Task: estimate the SevenNet-l3i5+D3(BJ) (machine-learned potential) result for Ag₂CdGeSe₄ (space group No. 121).
Answer: elastic stiffness c44 11.58 GPa, ν (Hill average) 0.418, longitudinal wave speed cL in a polycrystal 3.365 km s⁻¹, transverse sound velocity vt of the polycrystalline aggregate 1.262 km s⁻¹ and Debye characteristic temperature from elastic data 143.5 K

Q: What does vdW-DF-cx give for W₂Zr₂S₅Se₃ (space group No. 156) (remark: doubtful: it includes the strain energy of another functional's geometry)?
A: The formation energy is -1.1 eV atom⁻¹.

Q: What does DFT (PBE) give for an ultrathin sheet of ordered Sb₂Se₂.₅S₀.₅?
A: The electron effective mass m* is 0.22 m_0.

Task: estimate the PET-OMat-S (machine-learned potential) result for tetragonal BiOCl (space group P4/nmm).
Answer: volume per atom 20 A^3/atom
Experiment gives BiOCl (P4/nmm) a volume of 18.52 Å³/atom (diffraction).

Q: What does DFT (PBE) give for WFeB (space group Fmmm)?
A: The total magnetic moment per atom is 0.0 Bohr magnetons per atom.

Task: estimate the r2SCAN meta-GGA result for RuNiGe₂ (space group No. 26) (remark: doubtful).
Answer: density of states N(E) averaged over approximately EF ± 0.2 eV 0.157 states/eV per atom

Q: What does DFT (PBE) give for Sc3In2N5 (space group R-3m)?
A: The mh* (harmonic average over directions) is 0.419 m_0, the polycrystalline shear modulus in the Voigt-Reuss-Hill approximation is 108.5 GPa, the Hill-averaged Young's modulus is 271.8 GPa, the elastic stiffness c11 is 367.1 GPa and the elastic stiffness c12 is 103.8 GPa.

Task: estimate the DFT (PBEsol) result for NiAg (space group No. 166) (+1.5% uniaxial strain along [0001], other dimensions held).
Answer: ⟨vF⟩ 3.049 10⁵ m/s, strain energy 2.361 meV atom⁻¹ and uniaxial stress (tension positive) 3.821 GPa

Q: What does DFT (PBEsol) give for HoAs (space group Fm-3m) (-1.5% biaxial strain in the (110) plane) (remark: not the ground state)?
A: The volume per atom is 23 A^3/atom.
In the lab, unstrained HoAs (Fm-3m) shows a volume of 24.00 Å³/atom (diffraction).

Task: estimate the r²SCAN+rVV10 result for PbSiP₂ (space group No. 156) (+1.6% biaxial strain in the (0001) plane).
Answer: calculated bandgap energy 0.5 eV

Q: What does MACE-MPA-0 (machine-learned potential) give for TiTaSiGe (space group No. 47) (-3% biaxial strain in the (010) plane, other dimensions held)?
A: The strain energy is 45.59 meV atom⁻¹ and the mean in-plane normal stress in the tension-positive convention is -16.60 GPa.

Task: estimate the PBE+U result for HgV₂O₄ (space group No. 88).
Answer: max. atomic spin moment ms 1.900 μ_B

Q: What does SevenNet-0 (machine-learned potential) give for Sr2Ti2P2OF2 (space group I4/mmm)?
A: The polycrystalline shear modulus in the Voigt-Reuss-Hill approximation is 39.60 GPa, the Hill-averaged Young's modulus is 102.8 GPa, the elastic stiffness c11 is 205.3 GPa, the elastic stiffness c12 is 63.27 GPa, the elastic stiffness c13 is 51.13 GPa and the elastic stiffness c33 is 90.18 GPa.

Q: What does EAM (force field) give for TiMo₃ (space group No. 65)?
A: The volume per atom is 16 A^3/atom.

Task: estimate the optB88-vdW result for ZrNbSi2 (space group Pmmm) (on the lattice of ZrHfSi2).
Answer: density of states N(E) averaged over approximately EF ± 0.2 eV 0.591 states/eV per atom and ⟨vF⟩ 4.886 10⁵ m/s

Task: estimate the r2SCAN meta-GGA result for Co₄MgGe (space group No. 187).
Answer: total magnetic moment per atom 1.0 Bohr magnetons per atom

Task: estimate the DFT (PBE) result for ordered In₀.₅Al₀.₅N (space group No. 156).
Answer: electron effective mass m* 0.12 m_0

Task: estimate the DFT (PBE) result for HfTa₃Si₄ (space group No. 25) (at 5 GPa).
Answer: maximum distance from Hf to its first-shell neighbors 2.948 angstrom and change in cell volume -2.965 %

Task: estimate the DFT (PBEsol) result for ordered Si₁.₅Ge₁.₅N₄ (space group No. 146) (+1.5% uniaxial strain along [0001]).
Answer: cell length a 9.380 angstrom, c lattice constant 5.864 angstrom, volumetric mass density 4.618 g cm⁻³, avg. NN distance rNN 1.774 angstrom, minimum first-shell distance around Si 1.744 angstrom and maximum distance from Si to its first-shell neighbors 1.792 angstrom

Task: estimate the DFT (PBE) result for YAl₂P (space group No. 180) (on the lattice of LaAl2P).
Answer: density of states N(E) averaged over approximately EF ± 0.4 eV 0.584 states/eV per atom

Task: estimate the MACE-MPA-0 (machine-learned potential) result for ordered Ge₀.₂Si₀.₈C (space group No. 82).
Answer: elastic stiffness c44 212.8 GPa, ν (Hill average) 0.207, estimated Vickers hardness (empirical correlation) 22.70 GPa, longitudinal wave speed cL in a polycrystal 10.43 km s⁻¹, transverse sound velocity vt of the polycrystalline aggregate 6.337 km s⁻¹ and Debye characteristic temperature from elastic data 941.0 K

Q: What does DFT (PBEsol) give for CaY2CrO6 (space group R-3) (-3% biaxial strain in the (0001) plane)?
A: The calculated bandgap energy is 0.0 eV.

Q: What does DFT-LDA give for niobium phosphide (space group No. 109) (-3% uniaxial strain along [110])?
A: The volume per atom is 15 A^3/atom.

Task: estimate the r2SCAN meta-GGA result for MgSnGe₂O₇ (space group No. 5).
Answer: formation energy -2.1 eV atom⁻¹

Q: What does HSE06 hybrid DFT give for In₃P₂As (space group No. 156) (-1.5% biaxial strain in the (0001) plane)?
A: The calculated bandgap energy is 1.0 eV.

Q: What does DFT (PBEsol) give for zincblende magnesium telluride?
A: The polycrystalline shear modulus in the Voigt-Reuss-Hill approximation is 11.65 GPa, the Hill-averaged Young's modulus is 31.59 GPa, the elastic stiffness c11 is 45.73 GPa, the elastic stiffness c12 is 31.82 GPa and the elastic stiffness c44 is 16.47 GPa.

Q: What does AM05 give for CSi₇ (space group No. 38)?
A: The density of states N(E) averaged over approximately EF ± 0.2 eV is 0.104 states/eV per atom.

Task: estimate the MACE-MPA-0+D3(BJ) (machine-learned potential) result for GaAlO₃ (space group No. 8).
Answer: volume per atom 10 A^3/atom

Q: What does DFT-LDA give for hexagonal molybdenum phosphide (-2.25% biaxial strain in the (0001) plane, other dimensions held) (remark: without LO-TO splitting)?
A: The highest Γ-point phonon frequency is 455 cm-1.
In the lab, unstrained MoP (P-6m2) shows a highest zone-centre phonon of 409 cm⁻¹ (single crystal, Raman at room temperature).

Q: What does DFT (PBEsol) give for Cs₂AgTaS₄ (space group No. 70) (+3% uniaxial strain along [001], other dimensions held)?
A: The avg. NN distance rNN is 2.630 angstrom, the minimum first-shell distance around Ta is 2.290 angstrom and the maximum distance from Ta to its first-shell neighbors is 2.290 angstrom.

Task: estimate the DFT (PBE) result for In₂GaAlN₄ (space group No. 40).
Answer: volume per atom 13 A^3/atom

Task: estimate the DFT (PBEsol) result for dicalcium silicate (space group No. 14) (-3% uniaxial strain along [100]).
Answer: electron effective mass m* 0.47 m_0